MnSeO4 [Cmcm, no. 63], spins ferromagnetic by PBEsol -> volume 13.0 Å³ per atom [lab value: MnSeO4 (Pnma): volume = 13.39 Å³/atom (diffraction)]